First-principles data

Task: estimate the PBE result for a sheet of SnPtSe4 (remark: doubtful: the average over energy may be far from the value at the Fermi level itself, and can even change the other way).
Answer: N(E) within ~0.4 eV of EF 0.038 states/eV per atom

Task: estimate the PBEsol result for a (11-20)-oriented surface of AlAsGaN (space group P3m1, no. 156) (slab thickness = 3.6 Å).
Answer: E_surf 0.19 J m⁻²

Q: What does LDA give for YSc (space group P-6m2)?
A: The N(E) within ~0.2 eV of EF is 1.955 states/eV per atom and the average band velocity magnitude at EF is 2.369 10⁵ m/s.

Task: estimate the r²SCAN result for a S atom occupying an As lattice site (next to 4 Ga) in As2Ga5InSb4 (space group P3m1, no. 156) (substitution level 1/6).
Answer: unit cell dimension a 4.304 Å, lattice constant c 20.89 Å, average distance from the dopant site to its 4 nearest neighbors 2.581 Å and volumetric strain based on volume per atom 0.298 %

Q: What does HSE06 give for a (11-20)-oriented film of bismuth (≈12 Å thick, Bi → Sb substitution at the outermost Bi sites) (remark: doubtful: the step to a band edge, which was taken from another method's bands, may not hold here)?
A: The E_vac − EF is 4.67 eV.

Q: What does LDA give for Sc4InN5 (space group I4/m) (remark: doubtful: it includes the strain energy of another functional's geometry)?
A: The formation energy is -1.81 eV/atom.

Task: estimate the PBE result for a (11-20)-oriented surface of iron palladium (space group P-6m2, no. 187) (slab thickness = 8.2 Å).
Answer: N(E) within ~0.2 eV of EF 0.855 states/eV per atom, spin polarization near the Fermi level -66.49 % and maximum local spin moment 3.089 μ_B

Measurements on CsO6W2 (Fd-3m) find a = 10.321 Å (single crystal, 250 K, synchrotron single-crystal X-ray diffraction).
Q: What does PBE give for β-pyrochlore CsO6W2?
A: The unit cell dimension a is 10.45 Å, the calculated density is 6.955 g cm⁻³, the nearest-neighbor distance averaged over all atoms is 2.098 Å and the mean bond length at the Cs site for 6-fold coordination is 3.297 Å.

Q: What does PBEsol give for a Mn atom occupying a Ru lattice site in marcasite-type ruthenium diphosphide (substitution level 1/8)?
A: The net spin magnetisation per cell is 0.999 μ_B and the maximum local spin moment is 1.055 μ_B.

Task: estimate the LDA result for a Fe atom occupying a Ga lattice site (site 2 of 2) in Ga2InN3 (space group P3m1, no. 156) (substitution level 1/8).
Answer: net spin magnetisation per cell 5.001 μ_B and maximum local spin moment 3.626 μ_B

Task: estimate the PBEsol result for a (11-20)-oriented surface of ordered In0.5Al0.5Sb (space group R3m, no. 160) (slab thickness = 6.7 Å).
Answer: electron affinity 4.74 eV

Task: estimate the r²SCAN result for a (010)-oriented film of chromium arsenide (≈7 Å thick, As → Sb substitution at the outermost As sites).
Answer: net spin moment 1.55 μ_B/atom

Q: What does PBEsol give for a neutral vacancy on the O sublattice in Ba2OS (space group R-3m, no. 166) (28-atom host supercell) (remark: doubtful: the moment doesn't fit the electron count, so bands are partly filled on this k-mesh)?
A: The net spin magnetisation per cell is 0.854 μ_B and the maximum local spin moment is 0.018 μ_B.

Q: What does PBE give for a (10-10)-oriented film of BiRh (with a thickness of about 7 Å)?
A: The E_vac − EF is 4.25 eV.

Task: estimate the PBE+D3(BJ) result for Br substituting for S (site 1 of 4) in Hf3ZrS8 (space group C2/m) (12.5% Br) (remark: doubtful).
Answer: net spin magnetisation per cell 0.157 μ_B and maximum local spin moment 0.046 μ_B

Task: estimate the PBEsol result for a neutral vacancy on the In sublattice (site 1 of 6) in ordered InP0.5As0.5 (space group Pmm2, no. 25) (24-atom cell, chemical potentials of the pure elements).
Answer: formation energy 3.80 eV

Task: estimate the HSE06@PBE result for a two-dimensional structure of Hf2S6Zr (space group C2/m, no. 12) (number of layers: 2).
Answer: ionization energy 6.87 eV

Task: estimate the PBE result for a neutral vacancy on the Co sublattice in magnesium cobaltite (space group Fd-3m, no. 227) (28-atom cell, chemical potentials of the pure elements).
Answer: formation energy 2.99 eV

Experimentally, Cu3KS2 (C2/m) has a = 14.773, b = 3.946, c = 8.182 Å (single crystal, X-ray diffraction, on the paper's own axes).
Q: What does PBEsol give for Cu3KS2 (space group C2/m, no. 12)?
A: The unit cell dimension a is 14.37 Å, the length of lattice vector b is 3.828 Å and the lattice constant c is 8.157 Å.

Q: What does PBE+D3(BJ) give for Se8Sn2TiZr (space group P2/m, no. 10)?
A: The N(E) within ~0.4 eV of EF is 0.312 states/eV per atom.

Task: estimate the PBE result for a (100)-oriented surface of InNi2Zr2 (space group P4/mbm, no. 127) (slab thickness = 10.8 Å).
Answer: E_vac − EF 3.66 eV

Q: What does PBE give for a (11-20)-oriented film of aluminum (≈10 Å thick, Al → Sc substitution at the outermost Al sites)?
A: The N(E) within ~0.2 eV of EF is 0.938 states/eV per atom.

Task: estimate the SevenNet-l3i5 (machine-learned potential) result for a Br atom occupying a Te lattice site (next to 3 Au and 1 In) in AuInTe2 (space group R3m, no. 160) (substitution level 1/14).
Answer: energy of substitution -0.09 eV

Q: What does PBEsol give for a neutral Sb antisite on the As site in ordered AlSb0.75As0.25 (space group P-43m, no. 215) (32-atom cell, chemical potentials of the pure elements)?
A: The formation energy is 0.46 eV.

Task: estimate the PBE+D3(BJ) result for HgMg2SeTe3Zn (space group Pm, no. 6).
Answer: hole effective mass (harmonic mean over directions) 0.231 mₑ and mixing energy relative to Mg2Hg2SeTe3 and Mg2Zn2SeTe3 in the Pm structure 4.879 meV atom⁻¹

Q: What does PBE give for a neutral Rb interstitial in CaLi2RbSe4 (space group Cm, no. 8) (32-atom host supercell)?
A: The N(E) within ~0.4 eV of EF is 0.105 states/eV per atom.

As measured, Co (P63/mmc) has a work function of 5 eV (approximate mid-value of reported values).
Q: What does r2SCAN+rVV10 give for a (111)-oriented surface of cobalt (space group Fd-3m, no. 227) (slab thickness = 5.6 Å)?
A: The E_vac − EF is 5.03 eV.

Task: estimate the PBEsol result for Hf substituting for Zr in ZrSiS (space group P4/nmm) (under -2.4% of biaxial strain in the (001) plane, 1 in 8).
Answer: energy of substitution 0.20 eV

Task: estimate the PBE result for Ag2In2SSe3 (space group C2, no. 5).
Answer: mean bond length at the Se site for 4-fold coordination 2.662 Å and mean bond length at the S site for 4-fold coordination 2.539 Å

In the lab, BN (cubic, F-43m) shows an electron affinity of -0.3 eV.
Q: What does PBE give for a (11-20)-oriented surface of wurtzite boron nitride (slab thickness = 7.7 Å)?
A: The electron affinity is 2.67 eV.

Task: estimate the PET-OMat-S (machine-learned potential) result for Si substituting for Al (next to 2 Al, 3 As and 3 P) in In2Al4PAs5 (space group P3m1) (1 in 12).
Answer: energy of substitution 1.05 eV

In the lab, Te (hexagonal, P3121) shows a work function of 4.95 eV.
Task: estimate the r²SCAN result for a (100)-oriented surface of tellurium (space group Cmmm, no. 65) (slab thickness = 4.5 Å).
Answer: E_vac − EF 4.37 eV